DFT results

Li5UO6 (space group C2/m)
functional: r2SCAN
cell volume per atom: 9.6 Å³ per atom

K₂AgSnBr₆ (space group I4/m, no. 87)
functional: r2SCAN+rVV10
cell volume per atom: 31.7 Å³ per atom

NbNi₂Rh (space group P4/mmm, no. 123)
functional: r2SCAN
cell volume per atom: 12.9 Å³ per atom

BaLaPd8B2 (space group P6/mmm)
functional: r2SCAN
cell volume per atom: 16.9 Å³ per atom

MnPd₉In₂ (space group P4/mmm, no. 123)
functional: r2SCAN
cell volume per atom: 15.6 Å³ per atom

Fr₃LaSb₂O₆ (space group P3̄m1, no. 164)
functional: r2SCAN
cell volume per atom: 24.5 Å³ per atom

Sc₃FePd₂ (space group P4/mmm, no. 123)
functional: r2SCAN
cell volume per atom: 17.4 Å³ per atom

Ba₃Mg₇Pt₄ (space group C2/m, no. 12)
functional: r2SCAN
cell volume per atom: 24.4 Å³ per atom

BaSr₂PbO₅ (space group Immm, no. 71)
functional: r2SCAN
cell volume per atom: 17.1 Å³ per atom

K₃Li₂TlF₉ (space group P3̄m1, no. 164)
functional: r2SCAN
cell volume per atom: 13.9 Å³ per atom

BaPb3Ti4O12 (space group Pmm2)
functional: r2SCAN
cell volume per atom: 13.1 Å³ per atom

Sc12Co5Al (space group Immm)
functional: r2SCAN
cell volume per atom: 19.2 Å³ per atom

Mg₅Pd₄Sn (space group P4/mmm, no. 123)
functional: r2SCAN
cell volume per atom: 17.2 Å³ per atom

La6Sn2TeSe3 (space group C2/m)
functional: r2SCAN+rVV10
cell volume per atom: 31.6 Å³ per atom

C₇H₇N₁₃O₇ (space group P1̄, no. 2)
functional: r2SCAN+rVV10
cell volume per atom: 9.5 Å³ per atom

NiRhCm₂O₆ (space group P2₁/c, no. 14)
functional: r2SCAN+U
cell volume per atom: 11.8 Å³ per atom

Ca3Ag2Al7 (space group R-3m)
functional: r2SCAN
cell volume per atom: 20.2 Å³ per atom
observed: volume = 20.31 Å³/atom (diffraction)

BaPt₃P₃ (space group Pm3̄n, no. 223)
functional: r2SCAN
cell volume per atom: 20.6 Å³ per atom

CsPb₂MoF₈ (space group P1̄, no. 2)
functional: r2SCAN+U
cell volume per atom: 18.4 Å³ per atom

Zr₃Te (space group P4₂/n, no. 86)
functional: r2SCAN
cell volume per atom: 22.9 Å³ per atom

SrLaPd₂Sb₂ (space group P6₃/mmc, no. 194)
functional: r2SCAN+rVV10
cell volume per atom: 26.1 Å³ per atom

Sc₇Co₂S₂ (space group Imm2, no. 44)
functional: r2SCAN
cell volume per atom: 18.4 Å³ per atom

Mn₃PtO₈ (space group R3̄m, no. 166)
functional: r2SCAN+U+rVV10
cell volume per atom: 10.8 Å³ per atom

Ba3Ag8In3 (space group C2/m)
functional: r2SCAN
cell volume per atom: 25.9 Å³ per atom